| Compound | Space group | System | Method | Remark | Result | experimental value |
|---|---|---|---|---|---|---|
| ZrIr7 | Fm-3m | - | GFN1-xTB (tight binding) | - | Voigt–Reuss–Hill shear modulus 94.97 GPa; aggregate Young's modulus Y (VRH) 240.9 GPa; C11 269.6 GPa; C12 125.0 GPa; C44 114.0 GPa; polycrystalline Poisson's ratio ν (Hill average) 0.268 | - |
| HfFe2Al | Fm-3m | uniaxial strain ε = -1% along [110] | HISS | - | total magnetic moment per atom 0.25 μ_B/atom | - |
| Co2Cu3NiAl6 | Pm | uniaxial strain ε = +3% along [001] | DFT-r2SCAN | - | average volume per atom 12.3 Å³/atom | - |
| LiFeI4 | P2/m | ferromagnetic order | vdW-DF-cx | doubtful: it includes the strain energy of another functional's geometry | ΔH_f -0.89 eV atom⁻¹ | - |
| MgTiHgGa | Pmmm | - | DFT (LDA) | - | average volume per atom 16.8 Å³/atom | - |
| Cu2SiSe3 | Cc | +4.5% biaxial strain in the (100) plane | DFT-HSE06 | - | theoretical minimum direct band gap 1.091 eV; median energy of optical excitations 4.291 eV | - |
| FeCoAs | P-62m | - | DFT (LDA) | - | D(E) averaged from about 0.2 eV below to about 0.2 eV above E_F 0.701 states/eV per atom; spin polarization near the Fermi level -73.95 %; maximum local spin moment 1.871 μB | - |
| BaZn2Si | P6_3/mmc | - | BEEF-vdW | - | ΔH_f -0.17 eV atom⁻¹ | - |
| D022 VAl3 | - | - | optB88-vdW | - | reflectivity at 589 nm 55.14 %; index of refraction at 589 nm 5.255; optical extinction coefficient at a wavelength of 589 nm 2.781; index of refraction at 193 nm 0.834; optical extinction coefficient at a wavelength of 193 nm 3.112 | - |
| Ta3Ni | Pm-3n | - | DFT-HSE06 | - | average volume per atom 16.3 Å³/atom | - |
| Ni12AlSb3 | P4/mmm | - | SevenNet-0 (machine-learned potential) | - | K_0 174 GPa | - |
| GaAlN2 | Cm | (100) biaxial strain, ε = +1.5% | DFT-PBEsol | - | effective mass of electrons 0.23 m0 | - |
| Ta3WSi2C6 | P3m1 | - | DFT-r2SCAN | - | average volume per atom 12.7 Å³/atom | - |
| CrSeS | P3m1 | - | rev-vdW-DF2 | - | D(E) averaged from about 0.2 eV below to about 0.2 eV above E_F 0.588 states/eV per atom; average band velocity magnitude at E_F 3.252 10⁵ m/s; spin polarization near the Fermi level 76.49 %; Voigt–Reuss–Hill shear modulus 27.35 GPa; aggregate Young's modulus Y (VRH) 69.01 GPa; C11 121.3 GPa | - |
| MoFeIrPb | R3m | - | r2SCAN-L | doubtful: it includes the strain energy of another functional's geometry | ΔH_f 0.48 eV atom⁻¹ | - |
| SmAsO4 | I41/a | +0.8% biaxial strain in the (001) plane | DFT-r2SCAN | - | maximum local spin moment 4.945 μB; strain energy 1.354 meV per atom; average in-plane normal stress (+ tensile, − compressive) 2.152 GPa | - |
| SrMoS4 | I4_1/amd | - | TASK | - | hole effective mass (harmonic mean over directions) 2.213 m0 | - |
| GaAl4N5 | I-4 | - | DD-r2SCANH | - | theoretical minimum direct band gap 5.748 eV | - |
| LiNbRhTl | F-43m | - | rSCAN | - | average volume per atom 16.1 Å³/atom | - |
| Pd2B | P63/mmc | - | r2SCAN-L | - | average volume per atom 12.7 Å³/atom | Pd2B (Pnnm): volume = 12.47 Å³/atom (diffraction) |
| HfCo4Zn2Ge | P4/mmm | - | DFT-r2SCAN | - | average volume per atom 12.3 Å³/atom | - |
| Ni5Ge | Cmme | ferromagnetic order | optPBE-vdW | doubtful: it includes the strain energy of another functional's geometry | ΔH_f -0.13 eV atom⁻¹ | - |
| GeF4 | C2/c | (010) biaxial strain, ε = +3% | r2SCAN+D3(BJ) | - | average volume per atom 14.5 Å³/atom | unstrained GeF4 (I-43m): volume = 16.50 Å³/atom (diffraction) |
| Sb4S3Se3 | - | isolated sheet, +4% in-plane biaxial strain | DFT-r2SCAN | - | theoretical electronic band gap 1.07 eV | - |
| TiAg | P4/mmm | - | PET-OMat-S (machine-learned potential) | - | C44 62.69 GPa; polycrystalline Poisson's ratio ν (Hill average) 0.358; longitudinal wave velocity of the polycrystalline aggregate 4.398 km/s; transverse elastic wave velocity in the polycrystal 2.066 km/s; Debye temperature (elastic) 268.1 K | - |
| Mo3Co4Sn2 | P-3m1 | +2.25% shear strain between [1-100] and [0001] | DFT-HSE06 | - | theoretical electronic band gap 0.00 eV | - |
| AuCuIn2Bi4 | P3m1 | - | BLYP | doubtful | D(E) averaged from about 0.2 eV below to about 0.2 eV above E_F 0.499 states/eV per atom | - |
| NbRh7 | Fm-3m | - | TM | - | average volume per atom 14.1 Å³/atom | - |
| Nb3Al2 | P4/mbm | under 20 GPa pressure | r2SCAN-L | - | average volume per atom 15.5 Å³/atom | - |
| MgZn3Se4 | P3m1 | - | DFT-PBEsol | - | theoretical minimum direct band gap 1.393 eV | - |
| NaBrF | I4/mmm | - | DFT-HSE06 | - | density ρ 3.392 g/cc; mean distance to the closest neighbouring atom 2.270 angstrom; a-axis length 3.520 angstrom; cell length c 19.26 angstrom; average distance from the Br site to the atoms in its nearest-neighbour shell 2.304 angstrom | - |
| Cs4Te3Se | Pm | - | DFT-r2SCAN | - | a-axis length 6.192 angstrom; cell parameter along the b axis 4.984 angstrom; cell length c 11.55 angstrom; density ρ 4.628 g/cc; mean distance to the closest neighbouring atom 3.251 angstrom; conventional unit cell angle β 90.80 degrees | - |